We ran RS-DDH on trirutile-type magnesium ditantalate (biaxially strained by -1.5% in the (001) plane) and found that its theoretical bandgap energy is 4.99 eV. Experiment gives MgTa2O6 (P42/mnm) an optical gap of 4.28 eV (at an unstated temperature, from the absorption edge in transmission, on a single crystal).

We ran r2SCAN meta-GGA on rubidium tin tribromide (RbSnBr$_{3}$) (R-3c, #167) and found that its formation enthalpy is -1.42 eV/atom.

When SrCu$_{4}$P$_{2}$ (R-3m, #166) is calculated with HSE06 hybrid DFT, the theoretical bandgap energy is 0.00 eV.

When Be$_{2}$Cd$_{2}$HgSe$_{5}$ (R3m, #160) is calculated with DFT (PBEsol), the frequency of the lowest Γ-point optical mode (negative values denote imaginary frequencies) is 16.39 cm^-1.

We ran HSE06 hybrid DFT on LiAl$_{3}$As$_{2}$Se$_{2}$ (P-4m2, #115) and found that its theoretical lowest direct band-gap energy E$_{dir}$ is 2.640 eV.

When CsLiTe (Pnma, #62) is calculated with HISS, the theoretical bandgap energy is 3.33 eV.

When TiGe2 (I4/mmm) is calculated with rSCAN, the formation enthalpy is -0.22 eV/atom.

When Zr$_{2}$AuAs$_{4}$ (P-4m2, #115) (at the lattice parameters of Zr$_{2}$CuAs$_{4}$) is calculated with HSE12s+SOC, the D(E) averaged from about 0.2 eV below to about 0.2 eV above E$_{F}$ is 0.178 states/eV per atom.

We ran SevenNet-l3i5 (machine-learned potential) on TaMo$_{2}$SiC$_{4}$ (P3m1, #156) (remark: doubtful: it relaxed to a cell whose proportions differ from the given one's by over 8%) and found that its volume is 12.7 Å³/atom.

When Cs$_{2}$BiSbN$_{2}$ (Cm, #8) is calculated with revTPSS (remark: doubtful: it includes the strain energy of another functional's geometry), the energy relative to the composition-weighted average of CsBiN and CsSbN in their C2/m forms is -2.566 meV atom⁻¹.

We ran HSEsol on BaZn2P2 (Fmmm) and found that its volume is 19.9 Å³/atom. Measurements on BaZn2P2 (I4/mmm) find a volume of 21.37 Å³/atom (diffraction).

When Y$_{4}$C$_{2}$SbP (P-6m2, #187) (at the lattice parameters of Sc$_{4}$C$_{2}$SbP) is calculated with HISS, the D(E) averaged from about 0.2 eV below to about 0.2 eV above E$_{F}$ is 0.226 states/eV per atom.

When MgScRh (I4mm) is calculated with optPBE-vdW, the C44 is 51.34 GPa, the direction-averaged Drude plasma frequency is 2.059 eV, the unscreened plasma energy in the basal plane is 1.849 eV, the orientationally averaged ρλ figure of merit is 40.85 10⁻¹⁶ Ω m², the basal-plane resistivity scaling figure of merit (ρ$_{0λ}$) is 47.13 10⁻¹⁶ Ω m² and the Poisson's ratio from the Hill-averaged bulk and shear moduli is 0.291.

When Cu$_{2}$S$_{3}$ (Fdd2, #43) is calculated with DFT (PBEsol) (remark: doubtful), the reciprocal of the direction-averaged inverse hole effective mass is 0.697 m₀.

When silicon(IV) oxide (SiO$_{2}$) (I-42d, #122) is calculated with DFT (PBEsol), the total energy with respect to the C2221 structure is -3.87 meV atom⁻¹.

When In2AlGaS4 (I-42m) is calculated with vdW-DF, the volume is 25.9 Å³/atom.

We ran r2SCAN meta-GGA on NaLi$_{2}$GaI$_{4}$ (I4/mmm, #139) (remark: doubtful: the cell and its end members may not have kept one structure) and found that its energy relative to the composition-weighted average of Na$_{3}$GaI$_{4}$ and Li$_{3}$GaI$_{4}$ in their I4/mmm forms is 13.82 meV atom⁻¹.

When YZnSn$_{2}$ (P4/nmm, #129) is calculated with r2SCAN meta-GGA, the frequency of the lowest Γ-point optical mode (negative values denote imaginary frequencies) is 50.40 cm^-1.

When Ta3ZrC4 (Pmmm) is calculated with PET-MAD-S 1.6 (machine-learned potential), the formation enthalpy is -0.81 eV/atom.

When TiSe$_{2}$I$_{2}$ (C2/m, #12) is calculated with rVV10, the frequency of the lowest Γ-point optical mode (negative values denote imaginary frequencies) is 47.65 cm^-1.

When CsKP$_{2}$O$_{4}$ (C2, #5) is calculated with DFT (PBEsol) (remark: doubtful), the reciprocal of the direction-averaged inverse hole effective mass is 4.250 m₀.

When LiCdInSe3 (Cm) is calculated with DFT (PBEsol), the volume is 26.5 Å³/atom.

We ran DFT (PBEsol) on Ba3SrLi3AgAs4 (Cm) and found that its volume is 25.6 Å³/atom.

We ran DFT-LDA on Co$_{2}$AlGe$_{2}$ (P-3m1, #164) and found that its volume is 12.8 Å³/atom.

We ran DFT (PBEsol) on Nb$_{5}$Mo$_{3}$ (P4/mmm, #123) (at a pressure of 1.5 GPa) and found that its volume is 16.5 Å³/atom.

When Ga4Bi3As (R3m) is calculated with HSE06 hybrid DFT, the D(E) averaged from about 0.2 eV below to about 0.2 eV above E$_{F}$ is 0.048 states/eV per atom.

We ran r2SCAN+D3(BJ) on BaAlCu$_{2}$ (R3m, #160) and found that its formation enthalpy is -0.11 eV/atom.

When Ta2ZrV2N5 (P3m1) (on the lattice of Ta2NbV2N5) is calculated with r2SCAN meta-GGA, the electrical resistivity at 300 K is 29.8 μΩ cm.

We ran HSE06 hybrid DFT on Ag$_{2}$CuZn (P4mm, #99) and found that its C13 is 94.14 GPa, its C33 is 101.6 GPa, its C44 is 60.88 GPa, its Poisson's ratio from the Hill-averaged bulk and shear moduli is 0.373, its longitudinal sound velocity v$_{l}$ (polycrystalline) is 3.792 km s⁻¹ and its polycrystalline shear wave velocity is 1.706 km s⁻¹.

When Mn$_{3}$AgAs (P-4m2, #115) is calculated with r2SCAN+SOC, the theoretical bandgap energy is 0.00 eV.

We ran HSEsol+SOC on WCo (Pmma, #51) and found that its D(E) averaged from about 0.2 eV below to about 0.2 eV above E$_{F}$ is 0.614 states/eV per atom and its average band velocity magnitude at E$_{F}$ is 4.944 10⁵ m/s.

We ran SevenNet-l3i5 (machine-learned potential) on CrRh$_{3}$ (Pm-3m, #221) (remark: without LO-TO splitting) and found that its highest-frequency Γ mode without LO–TO splitting is 239 cm^-1.